With GGA-PBEsol, we obtain for SnGeO₄ in #109 (+3% biaxial strain in the (001) plane, other dimensions held) (remark: doubtful) a mean electronic relative permittivity of 5.000 and a long-wavelength refractive index (mean over directions) of 2.236.
Calculations on AlInPAs in #25 (+4.5% shear strain between [100] and [001]) with GGA-PBEsol (remark: doubtful) yield a mean electronic relative permittivity of 10.76 and a long-wavelength refractive index (mean over directions) of 3.279.
When BN (cubic (zincblende), F-43m) at ambient pressure is measured, the refractive index is 2.117 (at 589 nm, 300 K). When BN (cubic, F-43m) at ambient pressure is measured, the electronic permittivity is 4.5 (300 K). When BN (hexagonal layered (hBN), P63/mmc) at ambient pressure is measured, the size of the birefringence is 0.9 (single crystal, at 250 nm, optically negative, imaging spectroscopic ellipsometry). Calculations on c-BN (at 1.5 GPa) with GGA-PBE yield a mean electronic relative permittivity of 4.610, a long-wavelength refractive index (mean over directions) of 2.147 and a birefringence (extraordinary less ordinary index) of 0.000.
Calculations on Al₄PAs₃ in #25 with GGA-PBEsol (remark: doubtful) yield a mean electronic relative permittivity of 9.265 and a long-wavelength refractive index (mean over directions) of 3.044.
Calculations on AlGaP₂ in #160 (-1.5% biaxial strain in the (0001) plane) with GGA-PBE (remark: doubtful) yield a mean electronic relative permittivity of 11.82 and a long-wavelength refractive index (mean over directions) of 3.438.
With GGA-PBEsol, we obtain for cubic perovskite SnSrO₃ (on the lattice of BaSnO3) a mean electronic relative permittivity of 4.597, a long-wavelength refractive index (mean over directions) of 2.144 and a birefringence (extraordinary less ordinary index) of 0.000.
With GGA-PBEsol, we obtain for PdK₂C₂ in #164 (-2.25% biaxial strain in the (10-10) plane) (remark: doubtful) a mean electronic relative permittivity of 6.307 and a long-wavelength refractive index (mean over directions) of 2.511.
In experiments on unstrained La2O3 (P-3m1), the electronic permittivity is 4 (refractive index squared) and the refractive index is 2. With GGA-PBE, we obtain for hexagonal La₂O₃ (-1.5% biaxial strain in the (11-20) plane) a mean electronic relative permittivity of 4.858 and a long-wavelength refractive index (mean over directions) of 2.204.
With r²SCAN, we obtain for Al₂PAs in #46 a mean electronic relative permittivity of 7.758.
Calculations on GaLiC in #194 with PBEsol+D3(BJ) yield a mean electronic relative permittivity of 11.32 and a long-wavelength refractive index (mean over directions) of 3.365.
Experiment gives ZnO (P63mc) an electronic permittivity of 3.75 (wurtzite). Calculations on wurtzite ZnO in #186 with GGA-PBE (remark: doubtful) yield a mean electronic relative permittivity of 5.081.
Experiment gives CdS (F-43m) an electronic permittivity of 5.27 (zincblende) and a refractive index of 2.5 (hawleyite, at 589 nm). Calculations on zinc-blende CdS in F-43m with RPBE+D3 (remark: doubtful) yield a mean electronic relative permittivity of 5.952 and a long-wavelength refractive index (mean over directions) of 2.440.
With GGA-PBEsol, we obtain for Hf₃GeO₈ in #115 (remark: doubtful) a mean electronic relative permittivity of 5.643 and a long-wavelength refractive index (mean over directions) of 2.375.
With r2SCAN+D4, we obtain for Zn₂Mg₅O₇ in #12 a mean electronic relative permittivity of 3.433 and a long-wavelength refractive index (mean over directions) of 1.853.
Calculations on Ga₆P₅As in #156 (+2.25% shear strain between [0001] and [1-100]) with GGA-PBEsol (remark: doubtful) yield a mean electronic relative permittivity of 10.77 and a long-wavelength refractive index (mean over directions) of 3.282.
With GGA-PBEsol, we obtain for AlGa₂PAs₂ in #156 (+1.5% biaxial strain in the (11-20) plane) (remark: doubtful) a mean electronic relative permittivity of 11.72 and a long-wavelength refractive index (mean over directions) of 3.423.
Measurements on GaN (F-43m) find an electronic permittivity of 5.35 (zinc blende, single crystal, 300 K) and a refractive index of 2.3 (sphalerite, 298 K, average between LO phonon and gap (n infinity)). Calculations on beta-GaN with GGA-PBEsol yield a mean electronic relative permittivity of 5.795, a long-wavelength refractive index (mean over directions) of 2.407 and a birefringence (extraordinary less ordinary index) of 0.000.
With LDA, we obtain for Al₄PAsSb₂ in #82 (remark: doubtful) a mean electronic relative permittivity of 10.67 and a long-wavelength refractive index (mean over directions) of 3.267.
In the lab, GeO2 (P42/mnm) shows an electronic permittivity of 4.1 (in the basal plane). Calculations on quartz-type GeO₂ with LDA yield a mean electronic relative permittivity of 3.204.
With GGA-PBE, we obtain for CdZnS2 in P3m1 (+4.5% biaxial strain in the (0001) plane) (remark: doubtful) a mean electronic relative permittivity of 6.196 and a long-wavelength refractive index (mean over directions) of 2.489.
Calculations on InAlN2 in P3m1 (+3% uniaxial strain along [0001]) with GGA-PBE (remark: doubtful) yield a mean electronic relative permittivity of 7.362.
With GGA-PBE, we obtain for CuAu-ordered GaAlAs₂ in #115 (remark: doubtful) a mean electronic relative permittivity of 11.98 and a long-wavelength refractive index (mean over directions) of 3.461.
Experimentally, unstrained C (diamond, Fd-3m) has an electronic permittivity of 5.66 (square of optical refractive index) and a refractive index of 2.4 (optical). Experimentally, unstrained C (graphite, P63/mmc) has a size of the birefringence of 0.5 (single crystal). With LDA, we obtain for 4H diamond (C) in #194 (-0.8% uniaxial strain along [0001]) a mean electronic relative permittivity of 5.756, a long-wavelength refractive index (mean over directions) of 2.399 and a birefringence (extraordinary less ordinary index) of 0.026.
In experiments on unstrained ZnSiAs2 (I-42d), the electronic permittivity is 10.308 (in the basal plane) and the refractive index is 3.1 (experimental value quoted from a compilation). With GGA-PBEsol, we obtain for chalcopyrite ZnSiAs₂ in #122 (-3% biaxial strain in the (001) plane) (remark: doubtful) a mean electronic relative permittivity of 13.01 and a long-wavelength refractive index (mean over directions) of 3.607.